Computed values

crystal  space group  system  observed  functional  theoretical bandgap [eV]
TiSc$_{2}$Mg$_{2}$  I4/mmm  -  -  GGA-PBEsol  0.00
TiSn$_{2}$O$_{4}$  P4$_{2}$/mbc  under biaxial strain of +3% in the (001) plane  TiSn2O4 (P42/mbc): optical gap = 1.5 eV (roughly, the onset of the photovoltage, at an unstated temperature, by surface photovoltage spectroscopy, on a powder)  HSE06  2.12